## In₄BAsSb₄ (R3m, rhombohedral)
TPSS results
computed Eg: 0.00 eV

## WMoSeTe3 (P3m1), +1% biaxial strain in the (0001) plane
HSE06@PBE results
remark: doubtful: the step to a band edge, which was taken from another method's bands, may not hold here
computed Eg: 1.01 eV

## Ga₂AlAs₃ (Cm, monoclinic)
DFT (PBEsol) results
computed Eg: 0.72 eV

## 4H diamond (C)
HSE06 hybrid DFT results
computed Eg: 6.29 eV
experiment: C (diamond, Fd-3m): band gap 5.5 eV

## ZrSi₃O₈ (C2, monoclinic)
DFT (PBEsol) results
computed Eg: 5.29 eV

## h-BN, -1.2% uniaxial strain along [11-20]
DFT-LDA results
computed Eg: 3.35 eV
experiment: unstrained BN (hexagonal, P63/mmc): band gap 6.4 eV (approximate)

## Ga2TeSe (P-6m2), at 2 GPa
HSE06@PBE results
computed Eg: 0.74 eV
experiment: GaTe0.5Se0.5 (alloy, monoclinic, C2/m): band gap 1.8 eV (nanostructure, photoluminescence)

## Cs₄WTeO₆ (P3, trigonal)
HSE06@PBE results
computed Eg: 3.31 eV